DFT results

We ran DFT-LDA on 15R-ZnS (R3m) and found that its cell volume per atom is 19.0 Å³ per atom. Experimentally, ZnS (R3m) has a volume of 19.85 Å³/atom (15-layer polytype, diffraction).
When Cd₂Be₂Se₃Te (No. 6) is calculated with r²SCAN, the cell volume per atom is 24.1 Å³ per atom.
We ran r²SCAN on In₃Sc₂Ca (No. 123) and found that its cell volume per atom is 24.2 Å³ per atom.
We ran r²SCAN on PbSi₃CGe₃ (No. 25) and found that its cell volume per atom is 20.3 Å³ per atom.
When Sc3ZrCu2 (P4/mmm) (-1.2% biaxial strain in the (001) plane) is calculated with HSE, the cell volume per atom is 19.3 Å³ per atom.
When Zn₃HgTe₄ (No. 8) is calculated with r²SCAN, the cell volume per atom is 30.2 Å³ per atom.
We ran r2SCAN+D3(BJ) on CsNO3 (Pmmn) (+2% biaxial strain in the (100) plane) and found that its cell volume per atom is 17.6 Å³ per atom. Experiment gives unstrained CsNO3 (P31) a volume of 18.00 Å³/atom (diffraction).
We ran HSE on VRb₃Se₄ (No. 217) and found that its cell volume per atom is 35.8 Å³ per atom.
When LaYCu2S4 (P-3m1) (+0.75% biaxial strain in the (11-20) plane) is calculated with optB88-vdW, the cell volume per atom is 27.9 Å³ per atom.
We ran SCAN+rVV10 on TiHf₂GeO₈ (No. 21) and found that its cell volume per atom is 12.3 Å³ per atom.
We ran DFT-LDA on Ga₂Se₂Te (No. 166) and found that its cell volume per atom is 22.3 Å³ per atom. When Ga2Se2Te (I41md) is measured, the volume is 28.26 Å³/atom (diffraction).
We ran r²SCAN on GaCu₂CaGe (No. 107) and found that its cell volume per atom is 17.4 Å³ per atom.